compound  space group  experiment  theory  remark  highest Γ-point phonon frequency [cm⁻¹]
ZnNiGeO4  P4122  -  r2SCAN+U  without LO-TO splitting  727
trigonal Mo3WSe2S6  P3m1  -  r2SCAN+rVV10  without LO-TO splitting  468
monoclinic Pd2BiBa3O9  C2/c  -  DFT (r2SCAN)  has imaginary modes; without LO-TO splitting  606
triclinic sodium ferrate(IV) (Na4FeO4)  P-1  -  r2SCAN+U  without LO-TO splitting  675
rhombohedral Cr2MnZnO6  R3  -  r2SCAN+U  without LO-TO splitting  650
trigonal InCoAgF6  P-31c  -  r2SCAN+U  without LO-TO splitting  474
monoclinic IrSrBa2O6  C2/m  -  DFT (r2SCAN)  without LO-TO splitting  755
rocksalt manganous oxide  Fm-3m  highest zone-centre phonon = 262.1 cm⁻¹ (rock salt, paramagnetic, 300 K, inelastic neutron scattering)  r2SCAN+U  without LO-TO splitting  286
orthorhombic Bi2ZnCaBa  Cmc21  -  r2SCAN+rVV10  without LO-TO splitting  220
monoclinic MoNdBa2O6  C2/m  -  r2SCAN+U  has imaginary modes; without LO-TO splitting  780
orthorhombic vanadium(IV) sulfide (VS2)  Fmm2  VS2 (P-3m1): highest zone-centre phonon = 390 cm⁻¹ (powder, 5 K, far-infrared absorption in a CsI pellet)  r2SCAN+U+rVV10  without LO-TO splitting  450
Y4Ti2Nb2O15  Imm2  -  DFT (r2SCAN)  has imaginary modes; without LO-TO splitting  755
ZnAl2S4  I-4  -  DFT (r2SCAN)  without LO-TO splitting  449
orthorhombic Sc4AsTe3  Cmmm  -  DFT (r2SCAN)  without LO-TO splitting  248
tetragonal AcYO2Se  P4mm  -  DFT (r2SCAN)  without LO-TO splitting  454
Na5Fe3F14  P4/mnc  -  r2SCAN+U  has imaginary modes; without LO-TO splitting  604